DFT results

- YScIn2N4 (R-3m), at 5 GPa: GW (G0W0@r2SCAN) computed band-gap energy 2.94 eV
- chalcopyrite CuAlS$_2$, (110) in-plane biaxial strain of +3%: DFT (LDA) (remark: doubtful: the result may owe much to the strain of another method's geometry) computed band-gap energy 1.43 eV; vs expt.: unstrained CuAlS2 (chalcopyrite, I-42d): band gap 3.5 eV (298 K)
- LaBiGa$_2$O$_6$ (Imm2, No. 44): SCAN computed band-gap energy 3.37 eV
- Rb$_2$HOBr (P2$_1$/m, No. 11), uniaxial [001] strain of +1%, laterally clamped: hybrid DFT (HSE06) computed band-gap energy 4.96 eV
- CaAlAsO (P6$_3$mc, No. 186): mBJ computed band-gap energy 2.88 eV
- GaS (R$\bar{3}$m, No. 166): hybrid DFT (HSE06) computed band-gap energy 2.43 eV; vs expt.: GaS (3-layer polytype, R-3m): band gap 2.55 eV (film, room-temperature photoluminescence)
- YPd$_2$Al (P6$_3$/mmc, No. 194), under an applied pressure of 3 GPa: DFT (LDA) computed band-gap energy 0.00 eV
- LaYCN2O2 (P3m1): hybrid DFT (HSE06) computed band-gap energy 5.16 eV
- Li2PdGa (F-43m): hybrid DFT (HSE06) computed band-gap energy 0.00 eV
- BaZrS$_3$ (R$\bar{3}$c, No. 167): hybrid DFT (HSE06) computed band-gap energy 1.73 eV; vs expt.: BaZrS3 (perovskite, Pnma): band gap 1.73 eV (direct, UV-Vis and photoluminescence)
- Gadox (Gd$_2$O$_2$S): hybrid DFT (HSE06) computed band-gap energy 3.84 eV; vs expt.: optical gap 4.6 eV (roughly, at an unstated temperature)
- ZnGeN2 (R-3m), +1% biaxial strain in the (10-10) plane: DFT (r2SCAN) computed band-gap energy 1.11 eV; vs expt.: unstrained ZnGeN2 (orthorhombic, Pna21): band gap 3.3 eV
- Ba$_2$InO$_3$Cl (P4/nmm, No. 129): evGW0@r2SCAN computed band-gap energy 3.60 eV
- RbNaCdS$_2$ (I$\bar{4}$m2, No. 119): hybrid DFT (HSE06) computed band-gap energy 2.57 eV
- ZrAuGe (P-6m2): hybrid DFT (HSE06) computed band-gap energy 0.00 eV
- InSbS$_3$ (C2/m, No. 12), (100) in-plane biaxial strain of -1%: DD-RSH-CAM computed band-gap energy 1.78 eV
- FrYTe2 (P63/mmc): HISS computed band-gap energy 2.33 eV
- InGaS$_3$ (Cmc2$_1$, No. 36), (010) in-plane biaxial strain of +1.5%: HSE06+D3 computed band-gap energy 2.68 eV; vs expt.: unstrained InGaS3 (P61): band gap 2.73 eV (imaging spectroscopic ellipsometry)
- W$_2$RuNi (P4/mmm, No. 123): DFT (r2SCAN) computed band-gap energy 0.00 eV
- CdAl$_4$P$_4$Te (R3m, No. 160), uniaxial strain ∥ [11$\bar{2}$0]: +2%: DFT (PBEsol) (remark: doubtful: the gap is so narrow that the bands may be crossed or inverted) computed band-gap energy 0.03 eV
- 1T-HfS$_2$ (P$\bar{3}$m1, No. 164), under an applied pressure of 3 GPa: B3LYP computed band-gap energy 2.05 eV; vs expt.: HfS2 (P-3m1): band gap 1.96 eV (n-type)
- LaAlCN$_2$O$_2$ (P3m1, No. 156): PBE0 computed band-gap energy 4.73 eV
- TlNO3 (R3m), on the lattice of KNO3: hybrid DFT (HSE06) computed band-gap energy 4.31 eV
- ZrSSe (P21/m): HSE06+D3 computed band-gap energy 1.33 eV; vs expt.: ZrSSe (P-3m1): band gap 1.46 eV (single crystal, n-type, approximate)
- TaWN (P4/nmm): hybrid DFT (HSE06) computed band-gap energy 0.00 eV
- Mg2CdZnO4 (P-4m2), +1% biaxial strain in the (001) plane: PBEsol+D3(BJ) computed band-gap energy 1.31 eV
- Cu$_2$Ge (Fm$\bar{3}$m, No. 225): HISS computed band-gap energy 0.00 eV
- TlLaF4 (P4/mmm): RS-DDH computed band-gap energy 6.30 eV
- Al$_2$Te$_5$ (Cmc2$_1$, No. 36): GLLB-SC computed band-gap energy 1.96 eV
- MgSiO3 (R32), at 2 GPa: DFT (PBEsol) computed band-gap energy 5.13 eV; vs expt.: MgSiO3 (enstatite, Pbca) at ambient pressure: band gap 8.8 eV (300 K, normal-incidence specular reflectance)
- BaPbBO$_3$Br (P3, No. 143): GLLB-SC computed band-gap energy 6.90 eV
- YAg$_5$Sb (P4/mmm, No. 123): DFT (PBEsol) computed band-gap energy 0.00 eV